Simulation summary

| Crystal | Space group | Case | Method | net magnetization [Bohr magnetons per atom] | measured |
|---|---|---|---|---|---|
| wolframite-type FeMoO4 | P2/c | (001) surface, 9.8 Å film | HISS | 0.67 | - |
| FeCo3Ga2 | P4/mmm | (110) slab, film thickness 4.0 Å | DFT-PBEsol | 1.04 | - |
| Co4NiCu2 | C2/m | - | DFT-r2SCAN | 1.16 | - |
| Co4Ni3 | Immm | - | DFT-r2SCAN | 1.37 | - |
| MnFe5Co2 | Cmm2 | - | DFT-PBEsol | 1.92 | - |
| FeCo3Ni2 | P3m1 | (11-20) slab, film thickness 4.9 Å | DFT-HSE06 | 1.81 | - |
| TiAu3Zn2 | P4/mmm | - | WC | 0.14 | - |
| scheelite-type praseodymium arsenate | - | - | TASK | 0.33 | - |
| CoNi2 | - | (001)-oriented film, thickness ≈ 12 Å, indexed as {111} in the underlying cubic cell, Fe substituted for the outermost Ni | DFT-r2SCAN | 1.55 | - |
| ErPdAsP | P4/nmm | - | DFT-HSE06 | 0.80 | - |
| RuIr2Co2 | - | (0001)-oriented film, ≈10-Å-thick layer, indices in the ordered crystal's lattice basis | BEEF-vdW | 0.74 | - |
| UCuGe | P-6m2 | (11-20) slab, film thickness 6.1 Å | DFT-PBEsol | 0.93 | - |
| Mn2ZnC | - | (11-20) film, about 8 Å thick (on the ordered crystal's own axes), with Fe for the outermost Mn | DFT-HSE06 | 1.32 | - |
| lukechangite Na3Ce2C4O12F | - | - | HISS | 0.09 | - |
| ScFe4Si2 | P4_2/mnm | (001) slab, film thickness 9.3 Å | HISS | 1.57 | - |
| MnOF2 | P21/c | (010) surface, 9.8 Å film | DFT-HSE06 | 1.00 | - |
| MoPO4F | C2/c | - | DFT-PBEsol | 0.29 | - |
| YFe4Sn6 | - | (001)-oriented film, ≈9-Å-thick layer, indices in the ordered crystal's lattice basis | DFT-HSE06 | 0.89 | - |
| Co7Ag3 | Amm2 | - | DFT-r2SCAN | 1.32 | - |
| UCoP2 | P4/nmm | - | PBEsol+SOC | 0.30 | - |
| chromium sulfide chloride | P3m1 | nanosheet, 3L | DFT-HSE06 | 1.00 | - |
| ZrTi4Co | P4/mmm | - | DFT-r2SCAN | 0.06 | - |
| MnAl4 | I4/m | (110) surface, 8.8 Å film | TASK | 0.71 | - |
| CeRuSiH | P4/nmm | - | DFT-HSE06 | 0.25 | - |
| Sc3RuCo2Sn3 | P-62m | (10-10) surface, 19.2 Å film | vdW-DF2 | 0.02 | - |
| Ta2W | - | (110) film, about 9 Å thick ({611} on the underlying cubic axes), with Mn for the outermost W | DFT-HSE06 | 0.38 | - |
| Co3Pt4Ni | I4/mmm | (100) slab, film thickness 9.4 Å | DFT-HSE06 | 1.19 | - |
| RhPd4Ni4 | - | (100)-oriented film, thickness ≈ 8 Å, indices referred to the ordered cell, Co substituted for the outermost Ni | BEEF-vdW | 0.86 | - |
| FePt2Ni2 | R3m | (11-20) surface, 8.0 Å film | optB88-vdW | 1.02 | - |
| NdIrInAl4 | P4/mmm | - | DFT-PBEsol | 0.48 | - |
| UPtAl | P-62m | - | DFT-r2SCAN | 0.79 | saturation moment per atom = 0.46 μB (magnetisation along the easy c axis) |
| IrCo | I4_1/amd | (001) slab, film thickness 7.4 Å | rVV10 | 0.53 | - |